Simulation summary

| crystal | space group | system | method | remark | result | expt. |
|---|---|---|---|---|---|---|
| Na2Si2O5 | P4/mmm | +0.5% biaxial strain in the (100) plane | r²SCAN | - | computed band gap 2.07 eV | - |
| ordered Co2Ge0.5Sn0.5 | P-6m2 | - | MACE-MPA-0 (machine-learned potential) | - | elastic constant C44 21.52 GPa | - |
| ordered BaHf0.5Zr0.5O3 | P4/mmm | -0.8% biaxial strain in the (110) plane | PBEsol | - | strain normal to the (110) plane 0.549 % | - |
| V3Hf2Ta3C8 | Pm | +1% biaxial strain in the (100) plane | PBEsol | - | density of states within about 0.4 eV of the Fermi level 0.463 states/eV per atom; energy relative to the unstrained cell 4.562 meV/atom; mean in-plane stress, positive in tension 6.583 GPa | - |
| A-type Y2O3 | - | - | LDA | - | volume 12.8 Å³ per atom | Y2O3 (Ia-3): volume = 14.87 Å³/atom (diffraction) |
| ScPb2NbO6 | Pmm2 | +0.8% uniaxial strain along [010] | HSE03 | doubtful: the step to a band edge, which was taken from another method's bands, may not hold here | computed band gap 3.27 eV | unstrained ScPb2NbO6 (alloy, Pm-3m): band gap = 3.2 eV (optical absorption edge) |
| tetragonal WO3 | P4/nmm | - | PET-MAD-S 1.6 (machine-learned potential) | without LO-TO splitting | highest zone-center phonon 1025 cm⁻¹ | - |
| PtPdNi2 | I-4m2 | - | PBEsol | - | magnetic moment 0.53 μB per atom | - |
| La2NiO4 | Fmmm | - | HSEsol | - | largest spin moment on one atom 1.592 μB | La2NiO4 (P42/ncm): ordered moment = 1.7 μB (for Ni, roughly) |
| Ir2Pd | I4/mmm | -1% uniaxial strain along [001] | PBE | - | mean transverse strain 0.319 % | - |
| Pt4Se3S3Te2 | - | sheet | PBE+D3(BJ) | - | lattice constant a 3.742 Å; lattice constant b 6.478 Å; mean distance to the nearest neighbour 2.489 Å; height between the outermost atoms 7.896 Å | - |
| Ga2Se2Te | R3m | - | PBE+D3(BJ) | - | volume 23.0 Å³ per atom | Ga2Se2Te (I41md): volume = 28.26 Å³/atom (diffraction) |
| beta-Ge3N4 | - | -1% biaxial strain in the (0001) plane | PET-OMAD-S (machine-learned potential) | - | volume 12.2 Å³ per atom | - |
| As2Te3 | - | two-dimensional structure, -0.8% biaxial strain in its plane | PBEsol | - | lowest optical phonon at the zone centre (negative if imaginary) 38.07 cm⁻¹ | - |
| ordered WS0.75Se1.25 | P3m1 | +2.25% uniaxial strain along [0001], other dimensions held | LDA | - | hole mass (harmonic mean over directions) 0.769 m_e | - |
| CeLaTa2Te2 | P4mm | - | SevenNet-l3i5 (machine-learned potential) | - | shear modulus (Hill average) 11.19 GPa; Young's modulus (Hill average) 31.81 GPa; elastic constant C11 98.40 GPa; elastic constant C12 70.51 GPa; elastic constant C13 49.86 GPa; elastic constant C33 81.60 GPa | - |
| InGaAlSb3 | Imm2 | +0.5% uniaxial strain along [001] | mBJ | - | computed band gap 0.92 eV | - |
| Zr10AlPb6Sn | P-31m | - | TPSS | - | density of states within about 0.4 eV of the Fermi level 0.616 states/eV per atom | - |
| cubic spinel ZnIn2O4 | - | - | HSE06 | - | computed smallest direct gap 2.948 eV | - |
| Ti2NI | P-6m2 | - | PBEsol | - | formation energy -0.68 eV per atom | - |
| ordered Sr0.5Ba0.5TiO3 | P4/mmm | -1% biaxial strain in the (001) plane | r²SCAN+D3(BJ) | - | volume 12.1 Å³ per atom | - |
| Ni | Fm-3m | - | SCAN | - | magnetic moment 0.74 μB per atom | saturation moment per atom = 0.6 μB (bulk value) |
| HfZrSn2S8 | - | sheet | r²SCAN+rVV10 | - | ionization energy 6.94 eV | - |
| ordered Sn0.5Ge0.5S | Cm | - | PBE | - | shear modulus (Hill average) 21.58 GPa; Young's modulus (Hill average) 53.73 GPa; Poisson's ratio (Hill average) 0.245; longitudinal speed of sound in a polycrystal 3.746 km/s; transverse speed of sound in a polycrystal 2.178 km/s | - |
| Nb3MoS7Se | P3m1 | - | LDA | - | volume 18.4 Å³ per atom | - |
| C5Si11 | Pm | - | PBE | - | volume 14.4 Å³ per atom | - |
| PbMg2SeTe2 | Cm | - | r²SCAN | without LO-TO splitting | highest zone-center phonon 284 cm⁻¹ | - |
| BaNi2PAs | P4mm | - | MACE-MPA-0 (machine-learned potential) | without LO-TO splitting | highest zone-center phonon 307 cm⁻¹ | - |
| Li2NbBiO6 | R3 | +3.6% biaxial strain in the (0001) plane | HSE06@PBE | - | computed smallest direct gap 2.664 eV | - |
| ordered Ga0.5Al0.5P | P3m1 | at 1 GPa | PBE | - | change in volume -1.212 % | - |
| CaCd2P2 | P-3m1 | +2% biaxial strain in the (0001) plane, other dimensions held | HSE06@PBE | - | computed band gap 1.43 eV | unstrained CaCd2P2 (P-3m1): band gap = 1.58 eV (powder, photoluminescence) |
| VTi3Si8 | Pmm2 | on the lattice of HfTi3Si8 | PBE+SOC | - | density of states within about 0.4 eV of the Fermi level 0.414 states/eV per atom | - |